{"compound": "TiPbS3", "space_group": "R3m", "system": "+1% uniaxial strain along [11-20]", "method": "rev-vdW-DF2", "lattice constant c [Å]": 29.58, "density [g/cm³]": 5.261, "mean distance to the nearest neighbour [Å]": 2.533, "shortest distance from Pb to its first shell of neighbours [Å]": 2.635, "longest distance from Pb to its first shell of neighbours [Å]": 2.638, "mean transverse strain [%]": -0.260, "expt.": "unstrained TiPbS3 (tetragonal): density = 5.6 g/cm³ (experimental density)"}
{"compound": "CoMnLi2As2", "space_group": "P-4m2", "system": "-0.8% uniaxial strain along [100]", "method": "GGA-PBE", "remark": "doubtful", "lattice constant c [Å]": 6.249, "density [g/cm³]": 5.126, "mean distance to the nearest neighbour [Å]": 2.492, "shortest distance from Li to its first shell of neighbours [Å]": 2.687, "longest distance from Li to its first shell of neighbours [Å]": 2.837, "mean transverse strain [%]": 0.204}
{"compound": "Ga2InAlS6", "space_group": "R3", "system": "+3% uniaxial strain along [11-20]", "method": "LDA", "lattice constant c [Å]": 16.54, "density [g/cm³]": 4.246, "mean distance to the nearest neighbour [Å]": 2.389, "shortest distance from In to its first shell of neighbours [Å]": 2.499, "longest distance from In to its first shell of neighbours [Å]": 2.726, "mean transverse strain [%]": -0.944}
{"compound": "Sn2Cs2Cl3Br3", "space_group": "P4mm", "system": "+1.6% uniaxial strain along [100]", "method": "GGA-PBE", "lattice constant c [Å]": 11.51, "density [g/cm³]": 3.638, "mean distance to the nearest neighbour [Å]": 3.077, "shortest distance from Sn to its first shell of neighbours [Å]": 2.702, "longest distance from Sn to its first shell of neighbours [Å]": 3.009, "mean transverse strain [%]": -0.234}
{"compound": "CdCoO2", "space_group": "R-3m", "system": "-3.6% biaxial strain in the (11-20) plane", "method": "GGA-PBEsol", "lattice constant c [Å]": 15.52, "density [g/cm³]": 7.812, "mean distance to the nearest neighbour [Å]": 2.081, "shortest distance from O to its first shell of neighbours [Å]": 2.018, "longest distance from O to its first shell of neighbours [Å]": 2.345, "strain normal to the (11-20) plane [%]": 6.516}
{"compound": "zinc metagermanate ilmenite", "system": "+1% uniaxial strain along [1-100]", "method": "GGA-PBE", "lattice constant c [Å]": 14.06, "density [g/cm³]": 5.948, "mean distance to the nearest neighbour [Å]": 1.925, "shortest distance from O to its first shell of neighbours [Å]": 1.897, "longest distance from O to its first shell of neighbours [Å]": 2.028, "mean transverse strain [%]": -0.308, "expt.": "ZnGeO3 (ilmenite type, high-pressure phase, R-3): a = 4.957, c = 13.86 Å"}
{"compound": "ordered LaI1.5Br1.5", "space_group": "P-6", "system": "-3% biaxial strain in the (11-20) plane", "method": "GGA-PBEsol", "lattice constant c [Å]": 4.400, "density [g/cm³]": 5.666, "mean distance to the nearest neighbour [Å]": 3.125, "shortest distance from I to its first shell of neighbours [Å]": 3.224, "longest distance from I to its first shell of neighbours [Å]": 4.205, "strain normal to the (11-20) plane [%]": 3.849}
{"compound": "CoCu", "space_group": "P-6m2", "system": "-1.6% biaxial strain in the (10-10) plane", "method": "GGA-PBE", "lattice constant c [Å]": 4.195, "density [g/cm³]": 9.027, "mean distance to the nearest neighbour [Å]": 2.454, "shortest distance from Cu to its first shell of neighbours [Å]": 2.454, "longest distance from Cu to its first shell of neighbours [Å]": 2.547, "strain normal to the (10-10) plane [%]": 1.338}
{"compound": "Sr2RuSnO6", "space_group": "I4/m", "system": "+4.5% uniaxial strain along [110]", "method": "GGA-PBEsol", "lattice constant c [Å]": 8.021, "density [g/cm³]": 6.285, "mean distance to the nearest neighbour [Å]": 2.112, "shortest distance from Sn to its first shell of neighbours [Å]": 2.033, "longest distance from Sn to its first shell of neighbours [Å]": 2.131, "mean transverse strain [%]": -1.011}
{"compound": "Pt3Co3Fe2", "space_group": "P4mm", "system": "-0.5% uniaxial strain along [100]", "method": "GGA-PBEsol", "lattice constant c [Å]": 7.196, "density [g/cm³]": 14.49, "mean distance to the nearest neighbour [Å]": 2.511, "shortest distance from Fe to its first shell of neighbours [Å]": 2.446, "longest distance from Fe to its first shell of neighbours [Å]": 2.790, "mean transverse strain [%]": 0.193}
{"compound": "TiZr2HfO8", "space_group": "I-4", "system": "+1.5% biaxial strain in the (110) plane", "method": "GGA-PBE", "lattice constant c [Å]": 10.70, "density [g/cm³]": 6.553, "mean distance to the nearest neighbour [Å]": 1.977, "shortest distance from Ti to its first shell of neighbours [Å]": 1.845, "longest distance from Ti to its first shell of neighbours [Å]": 1.887, "strain normal to the (110) plane [%]": -2.110}
{"compound": "wurtzite copper(I) hydride", "system": "-2% biaxial strain in the (10-10) plane", "method": "GGA-PBEsol", "lattice constant c [Å]": 4.409, "density [g/cm³]": 6.981, "mean distance to the nearest neighbour [Å]": 1.708, "shortest distance from H to its first shell of neighbours [Å]": 1.708, "longest distance from H to its first shell of neighbours [Å]": 1.717, "strain normal to the (10-10) plane [%]": 2.603, "expt.": "unstrained CuH (wurtzite, P63mc): a = 2.89, c = 4.61 Å (X-ray and neutron diffraction), density = 6.39 g/cm³"}
{"compound": "Yb2SO", "space_group": "P4/mmm", "method": "GGA-PBE", "lattice constant c [Å]": 5.273, "density [g/cm³]": 9.041, "longest distance from O to its first shell of neighbours [Å]": 2.636}
{"compound": "AuCu2Ag", "space_group": "P3m1", "system": "-2.4% biaxial strain in the (10-10) plane", "method": "GGA-PBEsol", "lattice constant c [Å]": 8.517, "density [g/cm³]": 12.75, "mean distance to the nearest neighbour [Å]": 2.540, "shortest distance from Ag to its first shell of neighbours [Å]": 2.638, "longest distance from Ag to its first shell of neighbours [Å]": 2.894}
{"compound": "Fe2IrAl", "space_group": "P4/mmm", "method": "GGA-PBEsol", "remark": "doubtful", "lattice constant c [Å]": 6.977}
{"compound": "In3ScAl2N6", "space_group": "P31m", "system": "-1.6% uniaxial strain along [11-20]", "method": "GGA-PBE", "lattice constant c [Å]": 5.510, "density [g/cm³]": 5.300, "mean distance to the nearest neighbour [Å]": 1.996, "shortest distance from N to its first shell of neighbours [Å]": 1.890, "longest distance from N to its first shell of neighbours [Å]": 2.201, "mean transverse strain [%]": 0.487}
{"compound": "Ni2Pt3Fe5", "space_group": "P4/mmm", "system": "+1.5% uniaxial strain along [100]", "method": "GGA-PBEsol", "lattice constant c [Å]": 17.90, "density [g/cm³]": 12.94, "mean distance to the nearest neighbour [Å]": 2.550, "shortest distance from Ni to its first shell of neighbours [Å]": 2.493, "longest distance from Ni to its first shell of neighbours [Å]": 2.671, "mean transverse strain [%]": -0.397}
{"compound": "tetragonal barium dioxide", "system": "-1% uniaxial strain along [100]", "method": "GGA-PBEsol", "lattice constant c [Å]": 6.761, "density [g/cm³]": 5.872, "mean distance to the nearest neighbour [Å]": 1.866, "shortest distance from O to its first shell of neighbours [Å]": 1.478, "longest distance from O to its first shell of neighbours [Å]": 1.478, "mean transverse strain [%]": 0.305, "expt.": "unstrained BaO2 (I4/mmm): a = 3.811, c = 6.822 Å (diffraction); unstrained BaO2 (tetragonal, I4/mmm): density = 5.43 g/cm³"}
{"compound": "NiPtSi", "space_group": "I-4m2", "method": "GGA-PBEsol", "remark": "doubtful", "lattice constant c [Å]": 5.473}
{"compound": "copper zinc tin sulfide", "space_group": "I-42m", "system": "+1.6% biaxial strain in the (100) plane", "method": "GGA-PBE", "lattice constant c [Å]": 11.13, "density [g/cm³]": 4.406, "mean distance to the nearest neighbour [Å]": 2.352, "shortest distance from Cu to its first shell of neighbours [Å]": 2.325, "longest distance from Cu to its first shell of neighbours [Å]": 2.328, "expt.": "unstrained Cu2ZnSnS4 (kesterite, I-42m): a = 5.427, c = 10.848 Å (powder, X-ray diffraction), density = 4.567 g/cm³ (powder, X-ray density, X-ray diffraction)"}
{"compound": "B4N3Sb", "space_group": "P-6m2", "method": "PBE+D3(BJ)", "remark": "doubtful", "lattice constant c [Å]": 13.11}
{"compound": "Ba2TiTaO6", "space_group": "P4/mmm", "system": "-2.4% biaxial strain in the (100) plane", "method": "GGA-PBEsol", "lattice constant c [Å]": 7.899, "density [g/cm³]": 7.805, "mean distance to the nearest neighbour [Å]": 2.137, "shortest distance from O to its first shell of neighbours [Å]": 1.970, "longest distance from O to its first shell of neighbours [Å]": 2.049, "strain normal to the (100) plane [%]": 1.480}
{"compound": "Sr2TiSnO6", "space_group": "I4/m", "system": "-1.6% uniaxial strain along [100]", "method": "GGA-PBEsol", "lattice constant c [Å]": 8.057, "density [g/cm³]": 5.877, "mean distance to the nearest neighbour [Å]": 2.081, "shortest distance from Ti to its first shell of neighbours [Å]": 1.938, "longest distance from Ti to its first shell of neighbours [Å]": 1.966, "mean transverse strain [%]": 0.415}
{"compound": "MoTaN2", "space_group": "P-6", "system": "+1% uniaxial strain along [11-20]", "method": "GGA-PBEsol", "lattice constant c [Å]": 5.726, "density [g/cm³]": 11.50, "mean distance to the nearest neighbour [Å]": 2.054, "shortest distance from Ta to its first shell of neighbours [Å]": 2.131, "longest distance from Ta to its first shell of neighbours [Å]": 2.158, "mean transverse strain [%]": -0.329}